With r2SCAN, we obtain for SiO2 (I41/amd) a volume per atom of 8.5 A^3/atom. In experiments on SiO2 (P3121), the volume is 12.58 Å³/atom (diffraction).
With PBEsol, we obtain for MnS2 (Fd-3m, No. 227) a volume per atom of 17.0 A^3/atom. Experiment gives MnS2 (Pa-3) a volume of 18.76 Å³/atom (diffraction).
Calculations on LaSi2 (P6/mmm, No. 191) with PET-OMat-S (machine-learned potential) yield a volume per atom of 21.6 A^3/atom.
With PBE, we obtain for ordered Ge0.2Si0.8 (R-3m, No. 166) a volume per atom of 21.0 A^3/atom.